DFT results

MgB2C2 (Pnnm, orthorhombic) / WC / volume 9 Å³ per atom
PbZn3S4 (P-43m, cubic) / optB88-vdW / volume 24 Å³ per atom
TiMoCu2 (Imm2) / r2SCAN+D3(BJ)-ATM / volume 14 Å³ per atom
GeSi8C (R3m), at 16 GPa / PBEsol / volume 16 Å³ per atom
In4BSb5 (Imm2) / HSE06 / volume 31 Å³ per atom
Sr4Pt (P2/m) / PET-OMat-S (machine-learned potential) / volume 46 Å³ per atom
BaCaMgTe3 (Cmcm, orthorhombic), +3% (100) biaxial strain / PBEsol / volume 35 Å³ per atom
LaPdZn2Si (Imm2, orthorhombic) / PBEsol / volume 18 Å³ per atom
Al6N2P2SbAs (P1, triclinic) / PBEsol / volume 18 Å³ per atom
Pd3Ge (I4/mcm, tetragonal) / SevenNet-0 (machine-learned potential) / volume 15 Å³ per atom
chlorine (Cmce, orthorhombic) / HSE06+D3 / volume 32 Å³ per atom; vs measured: volume = 27.89 Å³/atom (55 K, diffraction)
SrCa5P3At3 (Cm, monoclinic), at p = 6 GPa / PBEsol / volume 27 Å³ per atom
Sc2HfIr2 (P-3m1, trigonal), uniaxially strained by +2.25% along [11-20] / HSE12s / volume 20 Å³ per atom
Mn4Co3Ni (P4/mmm, tetragonal) / MACE-MPA-0 (machine-learned potential) / volume 12 Å³ per atom
Sr2InO4 (I4/mmm, tetragonal) / WC / volume 15 Å³ per atom
CoAg5 (P4/mmm) / r²SCAN / volume 16 Å³ per atom
HfIn2Ga (I-4m2, tetragonal) / r2SCAN+SOC / volume 20 Å³ per atom
strontium orthogermanate (I4/mmm, tetragonal) / r²SCAN / volume 13 Å³ per atom
V4Mo (R-3m), at 8 GPa / PET-OMAD-S (machine-learned potential) / volume 13 Å³ per atom
palmierite-type Ba3Nb2O8 (R-3m, rhombohedral), -0.8% (0001) biaxial strain / PBEsol / volume 17 Å³ per atom; vs measured: unstrained Ba3Nb2O8 (R-3m): volume = 17.29 Å³/atom (diffraction)
Nb2CuCS2 (P3m1, trigonal), at p = 2.5 GPa / SevenNet-0 (machine-learned potential) / volume 15 Å³ per atom
In5As4Sb (R3m, rhombohedral), at p = 1.5 GPa / PBEsol / volume 29 Å³ per atom
Pb4SSe2Te (P2/m, monoclinic), +1.6% (001) biaxial strain / PBEsol / volume 29 Å³ per atom
L12 PtNi3 (Pm-3m, cubic), +2% (110) biaxial strain / PET-OMat-S (machine-learned potential) / volume 12 Å³ per atom